Simulation summary

SCAN gives SrCuSb (P-6m2) a density of states within about 0.2 eV of the Fermi level of 0.254 states/eV per atom and a mean Fermi velocity of 3.837 10⁵ m/s.
WC predicts that the molybdenum aluminum carbide MoAlC (P4/nmm) (on the lattice of NbAlC) has a density of states within about 0.2 eV of the Fermi level of 0.501 states/eV per atom.
DFT-HSE06 predicts that Pd2Cl5F3 (Cm) has a computed band gap of 1.34 eV.
DFT-PBEsol gives the thallium mercury indium chloride TlHgInCl6 (P312) a bulk modulus of 19 GPa.
DFT-r2SCAN gives hexagonal Ni3Sn (+0.8% biaxial strain in the (0001) plane) a lattice constant a of 5.287 Å, a lattice constant c of 4.183 Å, a density of 9.668 g/cm³, a mean distance to the nearest neighbour of 2.550 Å, a shortest distance from Sn to its first shell of neighbours of 2.631 Å and a longest distance from Sn to its first shell of neighbours of 2.644 Å. Measurements on unstrained Ni3Sn (LT, Mg3Cd type, P63/mmc) find a = 5.293, c = 4.249 Å (powder, X-ray diffraction).
DFT-r2SCAN predicts that ordered In0.6Ga0.4As0.8P0.2 (R3m) (remark: without LO-TO splitting) has a top optical phonon of 327 cm⁻¹.
DFT-HSE06 predicts that TiNbMo4 intermetallic (F-43m) has an energy of formation of 0.02 eV per atom.
DFT-r2SCAN gives the potassium magnesium gold selenide KMgAuSe2 (P2/c) a lattice constant a of 7.340 Å, a lattice constant b of 5.654 Å, a lattice constant c of 6.934 Å, a density of 5.008 g/cm³, a mean distance to the nearest neighbour of 2.651 Å and a β of the conventional cell of 105.4 °.
MS2 predicts that As3In4N (Amm2) (-0.75% biaxial strain in the (001) plane) has a computed band gap of 0.00 eV.
DFT-HSE06 predicts that Mo8NbW (P-1) (on the lattice of Mo8CrW) has a density of states within about 0.2 eV of the Fermi level of 0.401 states/eV per atom.
PBEsol+DMFT predicts that NbVPt2 intermetallic (P4/mmm) has a largest lasting moment of a d shell in the paramagnet of 0.410 μB, a largest instantaneous moment of a d shell of 1.940 μB and a mass enhancement of the quasiparticles of 1.282.
WC gives SrPt5 (P6/mmm) (-2.4% biaxial strain in the (10-10) plane) a volume of 18.0 Å³ per atom. In the lab, unstrained SrPt5 (P6/mmm) shows a volume of 18.35 Å³/atom (diffraction).
rVV10 predicts that ordered Ti0.5Zr0.5Se1.5Te0.5 (P3m1) has a density of states within about 0.2 eV of the Fermi level of 0.404 states/eV per atom, a shear modulus (Hill average) of 19.88 GPa, a Young's modulus (Hill average) of 49.83 GPa, an elastic constant C11 of 83.83 GPa, an elastic constant C12 of 20.10 GPa and an elastic constant C13 of 16.69 GPa.
DFT-HSE06 gives La2PtAgZn4 (Amm2) a density of states within about 0.2 eV of the Fermi level of 0.441 states/eV per atom.
DFT-HSE06 gives Pd2AuZn intermetallic (Cmmm) a volume of 15.2 Å³ per atom.
DFT-r2SCAN gives CGa2NV4 (P-3m1) a volume of 11.6 Å³ per atom.
DFT-r2SCAN gives SrCo2Pb2 (I4/mmm) a volume of 22.4 Å³ per atom.
DFT-PBEsol predicts that the cadmium mercury selenide Cd5HgSe6 (P3m1) has a lowest optical phonon at the zone centre (negative if imaginary) of 18.46 cm⁻¹, a mean lattice thermal conductivity at 300 K of 2.475 W/(m K), a lattice thermal conductivity across the c axis at 300 K of 2.705 W/(m K) and a mean lattice thermal conductivity at 300 K with a single isotope of each element of 2.512 W/(m K).
DFT-r2SCAN predicts that S4Te3Y4 (C2/m) (+1.2% shear strain between [100] and [010]) (remark: without LO-TO splitting) has a top optical phonon of 320 cm⁻¹.
DFT-r2SCAN predicts that AgAl7 intermetallic (Pmmm) has an electron-phonon coupling constant λ of 0.478 and an electrons' mean free path at 300 K of 15.00 nm.
HSEsol predicts that CGeSi6 (R3m) (+0.8% uniaxial strain along [1-100]) has a volume of 17.9 Å³ per atom.
MS2 gives NbRh2Cu intermetallic (P4/mmm) a density of states within about 0.2 eV of the Fermi level of 0.244 states/eV per atom and a mean Fermi velocity of 4.992 10⁵ m/s.
SevenNet-0 (machine-learned potential) gives As2In4NP (R3m) a lowest optical phonon at the zone centre (negative if imaginary) of 23.21 cm⁻¹.
DFT-r2SCAN predicts that the potassium bismuth selenide KBiSe2 (R3m) (at 3 GPa) has a change in volume of -6.902 %.
r2SCANh+SOC gives the titanium tin oxide TiSnO4 (I-4m2) a computed smallest direct gap of 4.005 eV.
DFT-PBEsol predicts that WP2 (C2/m) (-1.5% uniaxial strain along [100]) has a volume of 14.3 Å³ per atom. When unstrained WP2 (C2/m) is measured, the volume is 14.60 Å³/atom (diffraction).
DFT-PBEsol predicts that NbGa intermetallic (Cmmm) has a Poisson's ratio (Hill average) of 0.335, a longitudinal speed of sound in a polycrystal of 5.311 km/s, a transverse speed of sound in a polycrystal of 2.645 km/s and an elastic Debye temperature of 349.5 K.
DFT-r2SCAN predicts that NiCu3Ag2 intermetallic (P-3m1) (-1% uniaxial strain along [0001]) has a density of states within about 0.2 eV of the Fermi level of 0.446 states/eV per atom, an energy relative to the unstrained cell of 0.598 meV/atom and a uniaxial stress, positive in tension of -1.736 GPa.
PBEsol+DMFT gives Co2Ir2Ni intermetallic (Cm) a computed band gap of 0.00 eV.
DFT-PBEsol gives Ga2GeMgN4 (Pm) a static permittivity of 10.2.
SCAN+rVV10 gives ordered ScRhTe0.5S0.5 (P-4m2) (remark: doubtful: it includes the strain energy of another functional's geometry) an energy of mixing from ScRhTe and ScRhS in the F-43m structure of 45.71 meV/atom.
rVV10 gives ordered GeS1.5Se0.5 (Pm) (-2% biaxial strain in the (100) plane) an energy relative to the unstrained cell of 8.643 meV/atom and a mean in-plane stress, positive in tension of -3.297 GPa.